Computed values

Li2MoO4 in R-3; r2SCAN; volume: 13.4 Å³/atom [lab value: volume = 13.49 Å³/atom (150 K, diffraction)]
tetragonal FeSe; r2SCAN; volume: 22.3 Å³/atom [lab value: volume = 19.65 Å³/atom (293 K, diffraction)]
Ruddlesden-Popper Sr₂TiO₄ in I4/mmm; vdW-DF3-opt2; volume: 13.5 Å³/atom [lab value: volume = 13.58 Å³/atom (diffraction)]
Ca₂CuO₃ in Immm; RPBE; volume: 13.3 Å³/atom [lab value: volume = 12.56 Å³/atom (diffraction)]
pyrite-type NiSe₂; HSE06+D3 (remark: D3 may have made this false); volume: 17.8 Å³/atom [lab value: volume = 17.65 Å³/atom (diffraction)]
YCl₃ in C2/m; PET-OMATPES (a learned potential that was trained on r2SCAN), at its own relaxed structure and not DFT's; volume: 32.7 Å³/atom [lab value: volume = 31.05 Å³/atom (diffraction)]
gamma-CsPbI₃; SCAN; volume: 48.2 Å³/atom [lab value: volume = 44.39 Å³/atom (293 K, diffraction)]
MnPt in P4/mmm; vdW-DF3-opt2; volume: 14.3 Å³/atom [lab value: volume = 14.66 Å³/atom (diffraction)]
antifluorite Na2S in Fm-3m; revPBE; volume: 24.7 Å³/atom [lab value: volume = 23.39 Å³/atom (diffraction)]
CaCl2-type CaBr₂ in Pnnm; rev-vdW-DF2; volume: 32.2 Å³/atom [lab value: volume = 32.74 Å³/atom (diffraction)]
Fe3P in I-4; OFR2; volume: 10.9 Å³/atom
CsSbSe₂ in P2₁/c; rev-vdW-DF2; volume: 35.4 Å³/atom [lab value: volume = 35.65 Å³/atom (diffraction)]